Crystal, Symmetry, Functional, Formation energy from the elements [eV per atom], lab value
Ba2KOSb, "P4/mmm, tetragonal", r²SCAN+rVV10, -1.76, -
zircon-type lutetium phosphate, -, r²SCAN+rVV10, -3.32, "formation enthalpy = -1956 kJ/mol (powder, 298.15 K, oxide-melt solution calorimetry)"
YAu2Si2, I4/mmm, PBE, -0.57, -
Sr2GaTaO6, I4/m, r²SCAN+rVV10, -3.12, -
RbS4ScZn2, "P-3m1, trigonal", r²SCAN, -1.45, -
AgSb2Te4Tl, "R-3m, rhombohedral", r²SCAN, -0.17, -
calcium hydride fluoride (CaHF), "Pnma, orthorhombic", r²SCAN+rVV10, -2.46, -
BaCdSb2, "P4/nmm, tetragonal", r²SCAN+rVV10, -0.77, -
LaRh2Ge2, I4/mmm, PBEsol, -0.93, -
InNiPdSb, "P3m1, trigonal", r²SCAN, -0.34, -
BiBr6Cs2Tl, "P21/c, monoclinic", r²SCAN+rVV10, -1.38, -
Ni2S4Tl2V, "C222, orthorhombic", PBEsol, -0.62, -